ordered Ge0.5Si0.5O2 in P2_1, P = 8 GPa by GLLB-SC => electron effective mass 0.55 m₀
OsAs2 in Pnnm, on the lattice of FeAs2 by GGA-PBE => Voigt–Reuss–Hill shear modulus 149.4 GPa, VRH-averaged elastic modulus E 383.1 GPa, ν_VRH 0.282, v_L (polycrystal) 6.325 km s⁻¹, transverse wave speed c_T in a polycrystalline solid 3.482 km s⁻¹
α-quartz SiO2 in P3221, +2.4% uniaxial strain along [0001] by non-SCC DFTB (tight binding) => total energy per atom referenced to zero strain 1.523 meV per atom, applied uniaxial stress (σ > 0 for tension) 1.624 GPa
BaSrZr2O6 in P4/mmm by rigid-ion Morse (force field) => energy per atom referenced to the I-42m structure -0.76 meV per atom
wurtzite GaAs in P63mc, -1.5% biaxial strain in the (0001) plane by GGA-PBE => total energy per atom referenced to zero strain 5.488 meV per atom, average of the two in-plane principal stresses (tension taken as positive) -2.407 GPa
HfC in P63/mmc, on the lattice of HfN by rev-vdW-DF2 (remark: doubtful) => Fermi velocity averaged over the Fermi surface 4.599 10⁵ m/s
BaSiO3 in Amm2, (001)-plane biaxial strain: +1% by RPBE => V/N 14.3 Å^3/atom
ordered Zr0.5Ti0.5CoBi in P-4m2 by BLYP (remark: without LO-TO splitting) => highest Γ-point phonon frequency 220 cm^-1
ordered Mg0.8Zn0.2O in I4/m by GGA-PBE => incompressibility 155 GPa
ordered BiIn0.5Ga0.5O3 in P-3m1 by DFT-LDA => theoretical density 8.087 g cm⁻³, average nearest-neighbour interatomic distance 2.197 Å, length of lattice vector a 3.568 Å, lattice parameter c 13.01 Å, avg. NN distance at the Bi site (5 neighbors) 2.238 Å
HfPbO3 in P4mm by GGA-PBE => V/N 14.5 Å^3/atom; vs measured: HfPbO3 (Pbam): volume = 14.12 Å³/atom (diffraction)
ordered Ru2Ge0.5Sn0.5 in P-6m2 by GGA-PBEsol => ΔH_f 0.19 eV per atom
Ni2RbO3 in P-1 by PBE+U => net magnetic moment μ 0.50 μB/atom
Bi2PbMg in P4/mmm, (001)-plane biaxial strain: -2.4% by GGA-PBEsol => strain perpendicular to the (001) plane 2.823 %
SnHfS4 in Cmmm, (001)-plane biaxial strain: -1% by GGA-PBE (remark: doubtful) => electronic DOS in a window of about ±0.2 eV centered on the Fermi energy 0.082 states/eV per atom
WSe3 in P4/nmm by AM05 (remark: doubtful: it relaxed to a cell whose proportions differ from the given one's by over 8%) => V/N 33.0 Å^3/atom